Computed values

cubic ordered PbHf0.5Ti0.5O3 in Fm-3m, cubic, +2.25% isotropic strain within the (001) plane
functional: GW (G₀W₀@PBE)
calculated direct gap Eg,dir: 2.545 eV

alpha-quartz SiO2 in P3221
functional: PBE+D2
calculated direct gap Eg,dir: 6.128 eV
experimental value: SiO2 (P42/mnm): optical gap 8.75 eV (single crystal, 290 K, optical absorption threshold)

ReO3-type WO3, +1% [001] uniaxial strain
functional: HSE06@PBE
calculated direct gap Eg,dir: 3.165 eV
experimental value: unstrained WO3 (P21/c): smallest direct gap 3.5 eV (direct optical gap, photoelectrochemical)

rhombohedral Sn3S2Se4 in R3, rhombohedral
functional: HSE06@PBE
calculated direct gap Eg,dir: 1.528 eV

2H-WSe2
functional: GW (G₀W₀@LDA)
remark: doubtful
calculated direct gap Eg,dir: 1.940 eV
experimental value: smallest direct gap 1.62 eV (spectroscopic ellipsometry)

WSSe, sheet
functional: HSE06
calculated direct gap Eg,dir: 2.379 eV

GeSb2S2Te2 in R3m
functional: r2SCANh
calculated direct gap Eg,dir: 0.914 eV

GaAlN2 in P3m1, -0.8% biaxial strain in the (0001) plane
functional: HSE06@PBE
calculated direct gap Eg,dir: 4.045 eV

NaHS in P21/m, +3.6% shear strain between [001] and [010]
functional: HSE06
calculated direct gap Eg,dir: 4.430 eV

tetragonal LuSi2TaO8 in I-4, tetragonal
functional: LDA
calculated direct gap Eg,dir: 3.377 eV

SeBr in Aea2, +1.6% biaxial strain in the (010) plane, other dimensions held
functional: HSE06@PBE
calculated direct gap Eg,dir: 2.206 eV

Pb2SSe in P4/mmm
functional: revPBE
calculated direct gap Eg,dir: 0.483 eV
experimental value: PbS0.5Se0.5 (alloy, Fm-3m): band gap 0.33 eV (300 K)

AgNbCl6, 2D slab
functional: HSE06@PBE
calculated direct gap Eg,dir: 3.160 eV

GaTe, 2D slab, +2.4% in-plane biaxial strain
functional: LDA
calculated direct gap Eg,dir: 1.533 eV

tetragonal ordered Sn0.2Si0.8C in I-4m2, tetragonal
functional: PBE0
calculated direct gap Eg,dir: 2.842 eV

cubic K3TeF in Pm-3m, cubic, +2.4% isotropic strain within the (001) plane
functional: GW (G₀W₀@LDA)
calculated direct gap Eg,dir: 3.709 eV

4H-SiC, -1% isotropic strain within the (10-10) plane
functional: HSE06@PBE
calculated direct gap Eg,dir: 4.390 eV
experimental value: unstrained SiC (3C, F-43m): smallest direct gap 6.0 eV (298 K)

monoclinic GeCSi10 in Cm, monoclinic
functional: r2SCANh
calculated direct gap Eg,dir: 0.613 eV

AuI in P42/ncm
functional: PBE+D3(BJ)
calculated direct gap Eg,dir: 1.658 eV

orthorhombic SrCaTiSnO6 in Pmmm, orthorhombic, P = 10 GPa
functional: rSCAN
calculated direct gap Eg,dir: 3.622 eV

orthorhombic ordered Sc0.75Al0.25N in Pmmm, orthorhombic
functional: HSE03
calculated direct gap Eg,dir: 1.148 eV

orthorhombic SrHfO3 in Imma, orthorhombic
functional: PBE
calculated direct gap Eg,dir: 4.096 eV
experimental value: SrHfO3 (Pnma): band gap 6.1 eV (film, spectroscopic ellipsometry)

tetragonal Mg2YTaO6 in P4/mmm, tetragonal, fixed Mg2ScTaO6 cell
functional: PBEsol
remark: doubtful: the gap is so narrow that the bands may be crossed or inverted
calculated direct gap Eg,dir: 0.137 eV

trigonal ordered In0.5Ga0.5P in P3m1, trigonal, +1% [11-20] uniaxial strain
functional: HSE06@PBE
calculated direct gap Eg,dir: 1.369 eV
experimental value: unstrained In0.5Ga0.5P (alloy, F-43m): band gap 1.9 eV (295 K)

MoSe2, 2D slab, +2% in-plane biaxial strain
functional: LDA
calculated direct gap Eg,dir: 1.419 eV

monoclinic La8N4O3Se3 in Pm, monoclinic
functional: PBE0@PBE
calculated direct gap Eg,dir: 3.110 eV

MgHgH3F in Amm2
functional: LDA
remark: doubtful: the gap is so narrow that the bands may be crossed or inverted
calculated direct gap Eg,dir: 0.484 eV

Sr4SeS3 in Pm-3m
functional: r2SCAN
calculated direct gap Eg,dir: 2.806 eV

tetragonal LiBa2LaTi4O12 in I4/mmm, tetragonal
functional: LDA
calculated direct gap Eg,dir: 1.865 eV

trigonal ordered Sc0.5In0.5N in P3m1, trigonal, +0.75% isotropic strain within the (0001) plane
functional: GW (G₀W₀@PBE)
calculated direct gap Eg,dir: 2.117 eV

Bi2Te3, 2D slab, -1% in-plane biaxial strain
functional: LDA
calculated direct gap Eg,dir: 1.239 eV

tetragonal ordered Hf0.25Zr0.75O2 in P-4m2, tetragonal, +0.8% isotropic strain within the (001) plane
functional: r2SCAN
calculated direct gap Eg,dir: 4.627 eV